Relaxed structures from a DFT study of Si on Se's site in Bi2Se3 (R-3m)

They can include metastable forms and reference structures, such as a clean host or a free molecule. Learned potentials proposed many of the starting structures, and made any amorphous part.

A periodic cell (Bi20Se29Si, charge +4), relaxed in HSE06:
50
Lattice="-10.3616 3.5894 0 -4.1447 -4.7858 -9.76 -6.217 -5.9823 9.76" pbc="T T T"
Bi -12.481 -2.408 -7.827
Bi -8.432 -2.357 -7.827
Se -14.476 -3.63 -6.259
Se -10.326 -3.562 -6.313
Se -6.139 -3.59 -6.343
Se -12.386 -0.026 -6.267
Si -5.92 -3.704 -4.005
Se -12.395 -4.82 -3.458
Se -8.018 -4.658 -3.543
Se -6.182 -1.378 -3.5
Se -16.576 -4.779 -3.436
Se -10.3 -1.24 -3.39
Bi -18.706 -5.998 -1.988
Bi -14.502 -5.976 -1.964
Bi -10.494 -6.155 -1.883
Bi -12.259 -2.515 -1.876
Bi -10.326 1.206 -1.902
Bi -6.231 -6.096 -1.765
Bi -8.279 -2.325 -1.764
Bi -4.069 -2.347 -1.783
Se -12.306 -7.186 -0.109
Se -8.184 -7.117 -0.067
Se -10.455 -3.564 -0.123
Se -4.114 -0.129 -0.101
Se -16.526 -7.264 -0.01
Se -20.682 -7.162 0.021
Se -14.49 -3.648 0.022
Se -8.244 -0.021 0.017
Se -6.193 -3.611 0.059
Se -12.404 -0.021 0.06
Bi -2.012 -1.402 1.885
Bi -6.177 -1.26 1.949
Bi -14.444 -1.236 1.947
Bi -10.212 -8.381 1.981
Bi -12.399 -4.826 1.978
Bi -8.177 -4.788 2.032
Bi -16.532 -4.744 1.967
Bi -10.309 -1.232 2.016
Se -14.513 -6.02 3.458
Se -10.302 -5.982 3.477
Se -6.197 -6 3.525
Se -12.392 -2.45 3.488
Se -8.223 -2.398 3.525
Se -4.081 -2.444 3.463
Se -6.225 -3.654 6.245
Se -8.282 -7.25 6.32
Se -14.488 -3.6 6.312
Se -10.368 -3.614 6.306
Bi -8.294 -4.841 7.792
Bi -12.413 -4.647 7.926

A periodic cell (Bi20Se29Si, charge +3, net moment 1 μB), relaxed in HSE06:
50
Lattice="-10.3616 3.5894 0 -4.1447 -4.7858 -9.76 -6.217 -5.9823 9.76" pbc="T T T"
Se -14.468 -1.206 -9.742
Bi -12.473 -2.403 -7.826
Bi -8.406 -2.376 -7.808
Se -6.146 -3.586 -6.383
Se -14.476 -3.615 -6.261
Se -10.322 -3.586 -6.313
Se -12.395 -0.021 -6.287
Si -5.949 -3.673 -4.048
Se -7.996 -4.68 -3.484
Se -6.198 -1.344 -3.46
Se -16.547 -4.789 -3.434
Se -12.407 -4.824 -3.434
Se -10.356 -1.261 -3.37
Bi -18.68 -5.964 -1.962
Bi -14.507 -6.004 -1.961
Bi -10.465 -6.114 -1.86
Bi -12.389 -2.506 -1.868
Bi -10.342 1.194 -1.913
Bi -6.036 -6.053 -1.827
Bi -4.092 -2.358 -1.779
Bi -8.328 -2.344 -1.754
Se -12.291 -7.177 -0.099
Se -10.453 -3.565 -0.085
Se -4.11 -0.125 -0.103
Se -16.537 -7.264 -0.014
Se -8.188 -7.158 -0.005
Se -14.47 -3.671 0.04
Se -6.167 -3.622 0.044
Se -8.249 -0.025 0.023
Se -12.408 -0.026 0.051
Bi -10.148 -8.327 1.837
Bi -2.018 -1.371 1.895
Bi -6.177 -1.264 1.941
Bi -16.548 -4.763 1.98
Bi -12.384 -4.83 1.998
Bi -8.224 -4.785 1.979
Bi -14.461 -1.241 1.958
Bi -10.319 -1.234 2.011
Se -14.496 -6.039 3.471
Se -10.284 -5.99 3.466
Se -6.213 -5.998 3.504
Se -12.387 -2.449 3.498
Se -8.226 -2.396 3.509
Se -4.093 -2.448 3.464
Se -8.283 -7.243 6.324
Se -14.5 -3.584 6.319
Se -10.367 -3.63 6.307
Se -6.213 -3.631 6.267
Bi -8.283 -4.838 7.796
Bi -12.444 -4.656 7.913

A periodic cell (Bi20Se29Si, charge +2), relaxed in HSE06:
50
Lattice="-10.3616 3.5894 0 -4.1447 -4.7858 -9.76 -6.217 -5.9823 9.76" pbc="T T T"
Bi -8.516 -2.36 -7.918
Bi -12.583 -2.497 -7.687
Se -14.611 -3.694 -6.265
Se -10.429 -3.596 -6.325
Se -6.211 -3.605 -6.203
Se -13.015 -0.364 -5.737
Si -4.638 -4.18 -4.573
Se -16.56 -4.86 -3.526
Se -8.244 -4.794 -3.536
Se -6.302 -1.072 -3.54
Se -12.369 -4.836 -3.388
Se -10.325 -1.245 -3.412
Bi -5.948 -5.862 -2.612
Bi -4.189 -2.362 -2.379
Bi -10.269 -6.083 -1.893
Bi -18.709 -5.957 -1.9
Bi -14.506 -5.985 -1.931
Bi -12.189 -2.464 -1.883
Bi -8.172 -2.372 -1.876
Bi -10.381 1.249 -1.891
Se -10.447 -3.551 -0.128
Se -6.202 -3.579 -0.058
Se -12.45 0.038 -0.017
Se -8.321 0.029 -0.002
Se -4.153 0.03 0.004
Se -16.576 -7.188 0.127
Se -12.35 -7.191 0.072
Se -8.306 -7.212 0.053
Se -14.61 -3.641 0.109
Bi -16.422 -4.628 1.85
Bi -6.224 -1.26 1.812
Bi -10.351 -8.279 1.897
Bi -8.179 -4.773 1.896
Bi -2.108 -1.258 1.857
Bi -10.414 -1.227 1.925
Bi -14.458 -1.12 1.861
Bi -12.46 -4.798 1.975
Se -10.314 -5.942 3.437
Se -6.18 -5.868 3.438
Se -8.278 -2.391 3.408
Se -4.147 -2.374 3.417
Se -14.535 -5.925 3.45
Se -12.472 -2.366 3.451
Se -8.253 -7.075 6.227
Se -14.526 -3.567 6.348
Se -10.382 -3.57 6.335
Se -6.2 -3.639 6.316
Bi -8.321 -4.794 7.891
Bi -12.455 -4.729 7.88
Se -6.214 -5.974 9.737

A periodic cell (Bi20Se29Si, charge +1, net moment 1 μB), relaxed in HSE06:
50
Lattice="-10.3616 3.5894 0 -4.1447 -4.7858 -9.76 -6.217 -5.9823 9.76" pbc="T T T"
Se -14.483 -1.208 -9.752
Bi -8.343 -2.42 -7.888
Bi -12.489 -2.483 -7.742
Se -14.539 -3.623 -6.287
Se -10.352 -3.617 -6.302
Se -6.244 -3.57 -6.259
Se -12.767 -0.188 -5.892
Si -14.091 -0.942 -4.122
Se -12.455 -4.828 -3.513
Se -10.293 -1.228 -3.484
Se -6.261 -1.169 -3.495
Se -16.6 -4.843 -3.433
Se -8.313 -4.793 -3.436
Bi -4.122 -2.403 -2.257
Bi -12.46 -2.333 -2.306
Bi -6.372 -6.056 -1.895
Bi -18.693 -6.034 -1.933
Bi -14.564 -6.027 -1.879
Bi -10.423 -5.959 -1.917
Bi -8.26 -2.418 -1.854
Bi -10.381 1.22 -1.865
Se -8.158 -7.1 -0.14
Se -16.575 -7.177 0.027
Se -10.332 -3.586 0
Se -6.179 -3.598 -0.031
Se -12.415 0.027 0.008
Se -4.132 0.028 0.025
Se -8.284 0.057 0.03
Se -12.381 -7.178 0.072
Se -14.6 -3.654 0.134
Bi -2.091 -1.257 1.835
Bi -16.379 -4.673 1.926
Bi -8.247 -4.71 1.857
Bi -10.391 -1.229 1.877
Bi -6.199 -1.224 1.897
Bi -14.456 -1.147 1.929
Bi -12.361 -4.788 1.964
Bi -10.477 -8.415 2.075
Se -6.135 -5.913 3.441
Se -8.263 -2.384 3.427
Se -10.322 -5.978 3.465
Se -14.453 -5.931 3.452
Se -12.405 -2.36 3.464
Se -4.119 -2.359 3.455
Se -8.234 -7.092 6.27
Se -14.514 -3.622 6.325
Se -10.36 -3.585 6.337
Se -6.23 -3.593 6.334
Bi -12.432 -4.775 7.873
Bi -8.292 -4.766 7.888

A periodic cell (Bi20Se29Si), relaxed in HSE06:
50
Lattice="-10.3616 3.5894 0 -4.1447 -4.7858 -9.76 -6.217 -5.9823 9.76" pbc="T T T"
Se -14.495 -1.2 -9.758
Bi -8.369 -2.397 -7.857
Bi -12.538 -2.483 -7.65
Se -14.575 -3.702 -6.287
Se -10.387 -3.611 -6.285
Se -6.329 -3.559 -6.306
Se -13.073 -0.349 -5.699
Si -14.281 -1.068 -3.8
Se -16.576 -4.84 -3.496
Se -8.294 -4.763 -3.531
Se -10.294 -1.215 -3.474
Se -6.246 -1.181 -3.468
Se -12.423 -4.818 -3.445
Bi -6.098 -5.885 -2.382
Bi -12.417 -2.3 -2.183
Bi -4.091 -2.393 -2.148
Bi -14.53 -5.998 -1.902
Bi -10.331 -5.986 -1.867
Bi -8.237 -2.393 -1.861
Bi -10.355 1.242 -1.878
Bi -18.66 -5.947 -1.844
Se -16.613 -7.166 0.008
Se -8.242 -7.173 -0.029
Se -10.285 -3.635 0.018
Se -6.173 -3.597 -0.032
Se -12.421 0.032 -0.006
Se -8.281 0.047 0.038
Se -12.368 -7.186 0.073
Se -14.564 -3.649 0.111
Se -4.139 0.043 0.061
Bi -8.264 -4.783 1.817
Bi -16.413 -4.642 1.82
Bi -12.382 -4.792 1.95
Bi -10.376 -1.27 1.889
Bi -14.462 -1.151 1.907
Bi -6.216 -1.247 1.856
Bi -2.12 -1.222 1.851
Bi -10.456 -8.395 2.059
Se -14.472 -5.916 3.429
Se -6.12 -5.934 3.415
Se -8.271 -2.409 3.407
Se -4.136 -2.371 3.444
Se -10.324 -5.983 3.474
Se -12.412 -2.375 3.458
Se -8.217 -7.108 6.275
Se -10.362 -3.581 6.34
Se -14.5 -3.591 6.358
Se -6.229 -3.596 6.356
Bi -12.441 -4.757 7.875
Bi -8.276 -4.772 7.886

A periodic cell (Bi20Se29Si, charge -1, net moment 1 μB), relaxed in HSE06:
50
Lattice="-10.3616 3.5894 0 -4.1447 -4.7858 -9.76 -6.217 -5.9823 9.76" pbc="T T T"
Se -14.506 -1.208 -9.744
Bi -12.428 -2.393 -7.786
Bi -8.267 -2.447 -7.809
Se -14.508 -3.558 -6.274
Se -10.366 -3.592 -6.298
Se -6.198 -3.618 -6.259
Se -12.447 -0.024 -6.241
Si -14.505 -1.202 -3.688
Se -16.582 -4.828 -3.451
Se -8.333 -4.778 -3.477
Se -10.349 -1.194 -3.478
Se -6.257 -1.199 -3.476
Se -12.437 -4.832 -3.443
Bi -6.152 -5.916 -2.159
Bi -4.151 -2.475 -2.143
Bi -12.508 -2.332 -2.145
Bi -18.643 -5.969 -1.861
Bi -14.511 -5.969 -1.869
Bi -10.353 -5.976 -1.867
Bi -8.301 -2.39 -1.889
Bi -10.382 1.198 -1.884
Se -16.572 -7.194 0.031
Se -12.433 -7.177 0.033
Se -14.526 -3.61 0.03
Se -10.317 -3.587 0.039
Se -6.22 -3.58 -0.006
Se -12.417 0.01 0.006
Se -8.297 -0.002 0.005
Se -8.318 -7.208 0.055
Se -4.133 0.043 0.061
Bi -16.55 -4.75 1.928
Bi -12.441 -4.772 1.898
Bi -8.29 -4.767 1.861
Bi -14.504 -1.198 1.874
Bi -10.382 -1.194 1.907
Bi -6.204 -1.228 1.884
Bi -2.079 -1.208 1.909
Bi -10.317 -8.355 1.955
Se -10.35 -5.96 3.443
Se -6.169 -5.958 3.429
Se -14.488 -5.935 3.437
Se -12.437 -2.367 3.429
Se -8.281 -2.384 3.417
Se -4.149 -2.397 3.431
Se -8.258 -7.16 6.29
Se -14.497 -3.592 6.38
Se -10.366 -3.598 6.363
Se -6.222 -3.599 6.379
Bi -12.43 -4.799 7.878
Bi -8.302 -4.796 7.884

A periodic cell (Bi20Se29Si, charge -2), relaxed in HSE06:
50
Lattice="-10.3616 3.5894 0 -4.1447 -4.7858 -9.76 -6.217 -5.9823 9.76" pbc="T T T"
Se -4.153 -4.791 -9.737
Bi -12.421 -2.386 -7.79
Bi -8.26 -2.449 -7.824
Se -14.51 -3.577 -6.28
Se -10.381 -3.585 -6.297
Se -6.25 -3.607 -6.268
Se -12.393 0.01 -6.265
Si -14.523 -1.211 -3.814
Se -8.318 -4.762 -3.457
Se -10.371 -1.174 -3.467
Se -6.262 -1.221 -3.459
Se -16.563 -4.818 -3.433
Se -12.462 -4.821 -3.435
Bi -6.057 -5.871 -2.123
Bi -4.163 -2.577 -2.131
Bi -12.618 -2.286 -2.118
Bi -18.629 -5.961 -1.862
Bi -14.505 -5.975 -1.888
Bi -10.349 -5.946 -1.879
Bi -8.332 -2.386 -1.908
Bi -10.385 1.194 -1.899
Se -16.604 -7.188 0.015
Se -12.431 -7.195 0.034
Se -14.485 -3.602 0.024
Se -6.22 -3.569 0.023
Se -12.406 0.018 0.022
Se -8.285 0.006 0.02
Se -8.356 -7.22 0.071
Se -10.298 -3.607 0.056
Se -4.131 0.044 0.064
Bi -10.31 -8.347 1.941
Bi -16.549 -4.759 1.918
Bi -12.437 -4.775 1.891
Bi -8.297 -4.762 1.862
Bi -14.507 -1.206 1.882
Bi -10.375 -1.186 1.9
Bi -6.203 -1.225 1.889
Bi -2.079 -1.199 1.916
Se -6.153 -5.97 3.435
Se -14.481 -5.923 3.433
Se -12.426 -2.377 3.425
Se -8.276 -2.384 3.424
Se -4.148 -2.402 3.438
Se -10.345 -5.964 3.453
Se -8.263 -7.192 6.302
Se -14.487 -3.592 6.376
Se -10.362 -3.611 6.365
Se -6.228 -3.59 6.378
Bi -12.432 -4.818 7.876
Bi -8.291 -4.814 7.888

A periodic cell (Bi20Se29Si, charge +4), relaxed in DD-RSH-CAM with forces of up to 0.13 eV/Å left:
50
Lattice="-10.3616 3.5894 0 -4.1447 -4.7858 -9.76 -6.217 -5.9823 9.76" pbc="T T T"
Bi -12.483 -2.402 -7.817
Bi -8.424 -2.358 -7.835
Se -6.14 -3.589 -6.356
Se -14.476 -3.632 -6.258
Se -10.327 -3.565 -6.312
Se -12.386 -0.017 -6.257
Si -5.929 -3.701 -4.008
Se -12.399 -4.823 -3.469
Se -8.029 -4.662 -3.543
Se -6.184 -1.37 -3.508
Se -16.573 -4.771 -3.44
Se -10.307 -1.238 -3.391
Bi -18.701 -5.999 -1.996
Bi -14.502 -5.983 -1.97
Bi -10.483 -6.133 -1.882
Bi -12.258 -2.525 -1.877
Bi -10.325 1.211 -1.914
Bi -6.221 -6.088 -1.764
Bi -4.073 -2.356 -1.788
Bi -8.289 -2.332 -1.76
Se -12.312 -7.191 -0.111
Se -8.184 -7.122 -0.058
Se -10.455 -3.56 -0.112
Se -4.113 -0.124 -0.097
Se -16.53 -7.255 -0.005
Se -20.679 -7.157 0.015
Se -14.486 -3.652 0.019
Se -8.247 -0.013 0.021
Se -6.196 -3.612 0.057
Se -12.402 -0.031 0.051
Bi -2.009 -1.393 1.882
Bi -10.206 -8.382 1.967
Bi -12.397 -4.83 1.983
Bi -8.181 -4.778 2.034
Bi -16.525 -4.749 1.981
Bi -6.172 -1.259 1.954
Bi -14.454 -1.243 1.959
Bi -10.307 -1.239 2.025
Se -14.504 -6.026 3.468
Se -10.297 -5.987 3.484
Se -6.207 -5.995 3.539
Se -12.394 -2.45 3.499
Se -8.22 -2.391 3.54
Se -4.076 -2.438 3.47
Se -6.229 -3.645 6.24
Se -8.29 -7.261 6.307
Se -14.481 -3.606 6.3
Se -10.367 -3.62 6.294
Bi -8.298 -4.847 7.788
Bi -12.407 -4.66 7.921

A periodic cell (Bi20Se29Si, charge +3, net moment 1 μB), relaxed in DD-RSH-CAM:
50
Lattice="-10.3616 3.5894 0 -4.1447 -4.7858 -9.76 -6.217 -5.9823 9.76" pbc="T T T"
Se -14.463 -1.202 -9.747
Bi -12.472 -2.403 -7.818
Bi -8.407 -2.373 -7.816
Se -6.143 -3.588 -6.393
Se -10.322 -3.586 -6.299
Se -12.398 -0.018 -6.271
Se -14.479 -3.613 -6.248
Si -5.961 -3.68 -4.054
Se -12.407 -4.821 -3.453
Se -8.014 -4.688 -3.488
Se -6.191 -1.349 -3.465
Se -16.544 -4.783 -3.448
Se -10.354 -1.26 -3.387
Bi -18.678 -5.965 -1.973
Bi -14.503 -6.005 -1.966
Bi -10.46 -6.1 -1.869
Bi -12.4 -2.495 -1.886
Bi -10.34 1.195 -1.922
Bi -6.041 -6.048 -1.827
Bi -4.085 -2.375 -1.78
Bi -8.333 -2.347 -1.751
Se -12.295 -7.18 -0.096
Se -10.453 -3.566 -0.08
Se -4.11 -0.12 -0.101
Se -16.54 -7.256 -0.012
Se -8.179 -7.152 -0.011
Se -14.47 -3.672 0.039
Se -6.17 -3.624 0.048
Se -8.25 -0.021 0.025
Se -12.401 -0.033 0.05
Bi -10.148 -8.328 1.837
Bi -2.017 -1.373 1.89
Bi -6.175 -1.259 1.948
Bi -16.543 -4.765 1.99
Bi -12.383 -4.832 2.003
Bi -8.229 -4.779 1.989
Bi -14.462 -1.246 1.968
Bi -10.316 -1.238 2.019
Se -14.494 -6.039 3.489
Se -10.286 -5.995 3.482
Se -6.212 -5.995 3.522
Se -12.385 -2.449 3.515
Se -8.222 -2.391 3.53
Se -4.09 -2.444 3.476
Se -8.287 -7.249 6.311
Se -14.498 -3.587 6.3
Se -10.369 -3.634 6.291
Se -6.213 -3.625 6.255
Bi -8.284 -4.838 7.791
Bi -12.444 -4.667 7.906

A periodic cell (Bi20Se29Si, charge +2), relaxed in DD-RSH-CAM:
50
Lattice="-10.3616 3.5894 0 -4.1447 -4.7858 -9.76 -6.217 -5.9823 9.76" pbc="T T T"
Bi -8.505 -2.362 -7.916
Bi -12.577 -2.493 -7.689
Se -14.61 -3.685 -6.253
Se -10.424 -3.593 -6.314
Se -6.21 -3.601 -6.2
Se -13.001 -0.351 -5.736
Si -4.626 -4.185 -4.57
Se -6.3 -1.078 -3.552
Se -16.563 -4.866 -3.538
Se -8.242 -4.795 -3.549
Se -12.372 -4.833 -3.404
Se -10.331 -1.246 -3.426
Bi -5.949 -5.87 -2.603
Bi -4.185 -2.36 -2.365
Bi -10.272 -6.075 -1.901
Bi -18.707 -5.959 -1.908
Bi -14.506 -5.987 -1.935
Bi -12.203 -2.46 -1.888
Bi -8.181 -2.372 -1.882
Bi -10.38 1.247 -1.897
Se -10.449 -3.551 -0.126
Se -6.202 -3.584 -0.056
Se -8.298 -7.204 0.048
Se -12.451 0.033 -0.016
Se -8.32 0.027 -0.002
Se -4.157 0.026 0.001
Se -16.579 -7.186 0.122
Se -12.352 -7.187 0.07
Se -14.61 -3.642 0.109
Bi -6.223 -1.257 1.82
Bi -10.344 -8.282 1.896
Bi -8.184 -4.77 1.903
Bi -16.433 -4.635 1.858
Bi -2.108 -1.255 1.86
Bi -10.411 -1.224 1.933
Bi -14.462 -1.126 1.869
Bi -12.46 -4.796 1.979
Se -10.313 -5.944 3.449
Se -8.277 -2.388 3.427
Se -4.146 -2.373 3.432
Se -14.54 -5.932 3.462
Se -6.185 -5.873 3.452
Se -12.47 -2.366 3.468
Se -8.25 -7.076 6.217
Se -14.527 -3.569 6.33
Se -10.382 -3.572 6.319
Se -6.204 -3.637 6.301
Bi -8.319 -4.792 7.884
Bi -12.456 -4.733 7.871
Se -6.213 -5.973 9.737

A periodic cell (Bi20Se29Si, charge +1, net moment 1 μB), relaxed in DD-RSH-CAM with forces of up to 0.11 eV/Å left:
50
Lattice="-10.3616 3.5894 0 -4.1447 -4.7858 -9.76 -6.217 -5.9823 9.76" pbc="T T T"
Se -14.478 -1.2 -9.75
Bi -8.33 -2.42 -7.874
Bi -12.493 -2.474 -7.74
Se -14.544 -3.609 -6.268
Se -10.353 -3.61 -6.296
Se -6.231 -3.575 -6.241
Se -12.766 -0.183 -5.884
Si -14.135 -0.977 -4.13
Se -12.453 -4.833 -3.522
Se -10.297 -1.224 -3.493
Se -6.26 -1.176 -3.508
Se -16.595 -4.839 -3.439
Se -8.3 -4.788 -3.441
Bi -4.12 -2.408 -2.254
Bi -12.464 -2.336 -2.301
Bi -18.692 -6.025 -1.937
Bi -14.554 -6.018 -1.884
Bi -10.412 -5.959 -1.922
Bi -6.346 -6.047 -1.912
Bi -8.266 -2.405 -1.861
Bi -10.382 1.217 -1.87
Se -8.154 -7.101 -0.135
Se -16.577 -7.18 0.033
Se -10.343 -3.583 0.003
Se -6.172 -3.596 -0.036
Se -12.426 0.017 0.009
Se -4.138 0.02 0.023
Se -8.281 0.055 0.031
Se -12.379 -7.173 0.07
Se -14.591 -3.65 0.122
Bi -2.087 -1.243 1.844
Bi -16.392 -4.676 1.917
Bi -8.244 -4.717 1.864
Bi -14.46 -1.157 1.933
Bi -10.384 -1.217 1.887
Bi -6.199 -1.222 1.903
Bi -12.373 -4.784 1.969
Bi -10.463 -8.418 2.071
Se -6.149 -5.922 3.446
Se -8.267 -2.382 3.433
Se -10.32 -5.975 3.467
Se -14.469 -5.94 3.46
Se -12.4 -2.355 3.471
Se -4.114 -2.362 3.458
Se -8.23 -7.097 6.264
Se -14.518 -3.623 6.318
Se -10.357 -3.586 6.335
Se -6.237 -3.595 6.326
Bi -12.433 -4.782 7.862
Bi -8.293 -4.774 7.886

A periodic cell (Bi20Se29Si), relaxed in DD-RSH-CAM with forces of up to 0.10 eV/Å left:
50
Lattice="-10.3616 3.5894 0 -4.1447 -4.7858 -9.76 -6.217 -5.9823 9.76" pbc="T T T"
Se -14.495 -1.198 -9.755
Bi -8.356 -2.4 -7.848
Bi -12.533 -2.476 -7.66
Se -14.575 -3.679 -6.271
Se -10.387 -3.607 -6.276
Se -6.31 -3.565 -6.286
Se -13.048 -0.334 -5.712
Si -14.284 -1.069 -3.812
Se -16.58 -4.841 -3.505
Se -12.427 -4.823 -3.456
Se -8.293 -4.759 -3.538
Se -10.295 -1.217 -3.477
Se -6.244 -1.189 -3.479
Bi -6.101 -5.886 -2.376
Bi -12.423 -2.303 -2.179
Bi -4.09 -2.391 -2.141
Bi -14.532 -5.994 -1.906
Bi -10.33 -5.984 -1.879
Bi -18.663 -5.947 -1.857
Bi -8.241 -2.391 -1.866
Bi -10.359 1.236 -1.885
Se -16.614 -7.167 0.011
Se -8.24 -7.171 -0.025
Se -10.295 -3.632 0.023
Se -6.169 -3.602 -0.036
Se -12.427 0.021 -0.005
Se -8.28 0.043 0.036
Se -12.371 -7.181 0.069
Se -14.56 -3.646 0.102
Se -4.144 0.037 0.056
Bi -8.255 -4.787 1.833
Bi -16.422 -4.643 1.819
Bi -10.373 -1.256 1.9
Bi -14.467 -1.162 1.91
Bi -6.21 -1.241 1.862
Bi -2.117 -1.215 1.862
Bi -12.391 -4.789 1.954
Bi -10.441 -8.397 2.053
Se -14.488 -5.923 3.437
Se -6.129 -5.941 3.43
Se -8.268 -2.405 3.415
Se -10.323 -5.979 3.478
Se -12.412 -2.371 3.468
Se -4.135 -2.375 3.454
Se -8.216 -7.109 6.269
Se -14.504 -3.592 6.349
Se -10.361 -3.585 6.335
Se -6.236 -3.599 6.344
Bi -12.439 -4.765 7.867
Bi -8.28 -4.776 7.882

A periodic cell (Bi20Se29Si, charge -1, net moment 1 μB), relaxed in DD-RSH-CAM:
50
Lattice="-10.3616 3.5894 0 -4.1447 -4.7858 -9.76 -6.217 -5.9823 9.76" pbc="T T T"
Se -14.505 -1.207 -9.744
Bi -12.428 -2.394 -7.781
Bi -8.267 -2.447 -7.804
Se -14.508 -3.556 -6.258
Se -10.365 -3.591 -6.281
Se -6.196 -3.616 -6.243
Se -12.447 -0.024 -6.224
Si -14.503 -1.204 -3.724
Se -16.583 -4.829 -3.464
Se -12.437 -4.833 -3.458
Se -8.332 -4.779 -3.491
Se -10.349 -1.196 -3.493
Se -6.256 -1.201 -3.491
Bi -6.146 -5.912 -2.165
Bi -12.512 -2.329 -2.151
Bi -4.151 -2.481 -2.148
Bi -18.643 -5.97 -1.866
Bi -14.511 -5.969 -1.873
Bi -10.353 -5.976 -1.872
Bi -8.3 -2.39 -1.894
Bi -10.383 1.198 -1.89
Se -16.573 -7.195 0.031
Se -12.432 -7.177 0.034
Se -14.527 -3.61 0.032
Se -10.321 -3.585 0.038
Se -6.221 -3.581 -0.004
Se -12.417 0.009 0.009
Se -8.297 -0.002 0.005
Se -8.314 -7.205 0.054
Se -4.133 0.04 0.06
Bi -16.553 -4.752 1.934
Bi -12.44 -4.771 1.903
Bi -8.291 -4.766 1.867
Bi -14.504 -1.197 1.88
Bi -10.382 -1.192 1.913
Bi -6.203 -1.227 1.889
Bi -2.079 -1.207 1.914
Bi -10.317 -8.355 1.96
Se -6.17 -5.957 3.445
Se -12.438 -2.365 3.445
Se -8.281 -2.382 3.432
Se -4.149 -2.395 3.447
Se -10.35 -5.96 3.459
Se -14.49 -5.935 3.452
Se -8.259 -7.161 6.275
Se -10.367 -3.599 6.348
Se -14.497 -3.593 6.364
Se -6.222 -3.601 6.364
Bi -12.43 -4.8 7.872
Bi -8.302 -4.795 7.879

A periodic cell (Bi20Se29Si, charge -2), relaxed in DD-RSH-CAM:
50
Lattice="-10.3616 3.5894 0 -4.1447 -4.7858 -9.76 -6.217 -5.9823 9.76" pbc="T T T"
Se -4.153 -4.791 -9.738
Bi -12.421 -2.387 -7.785
Bi -8.26 -2.448 -7.819
Se -14.51 -3.57 -6.261
Se -10.38 -3.583 -6.282
Se -6.246 -3.606 -6.252
Se -12.395 0.009 -6.247
Si -14.523 -1.213 -3.835
Se -12.461 -4.824 -3.451
Se -8.32 -4.763 -3.474
Se -10.369 -1.177 -3.484
Se -6.263 -1.221 -3.475
Se -16.564 -4.82 -3.448
Bi -6.062 -5.873 -2.129
Bi -4.163 -2.572 -2.137
Bi -12.613 -2.289 -2.124
Bi -18.631 -5.962 -1.866
Bi -14.505 -5.976 -1.892
Bi -10.348 -5.946 -1.882
Bi -8.332 -2.388 -1.912
Bi -10.384 1.193 -1.904
Se -16.605 -7.189 0.015
Se -12.431 -7.195 0.034
Se -14.485 -3.6 0.024
Se -6.219 -3.57 0.022
Se -12.407 0.017 0.022
Se -8.286 0.005 0.02
Se -8.353 -7.219 0.07
Se -10.301 -3.604 0.056
Se -4.132 0.041 0.063
Bi -10.31 -8.347 1.946
Bi -16.551 -4.759 1.924
Bi -12.435 -4.774 1.896
Bi -8.296 -4.763 1.867
Bi -14.507 -1.205 1.888
Bi -10.375 -1.186 1.908
Bi -6.203 -1.224 1.894
Bi -2.079 -1.199 1.92
Se -14.481 -5.922 3.447
Se -12.427 -2.377 3.441
Se -8.276 -2.384 3.44
Se -10.345 -5.963 3.469
Se -6.154 -5.968 3.451
Se -4.148 -2.401 3.453
Se -8.263 -7.192 6.286
Se -10.362 -3.611 6.349
Se -14.487 -3.592 6.362
Se -6.229 -3.591 6.363
Bi -12.432 -4.818 7.871
Bi -8.29 -4.813 7.883
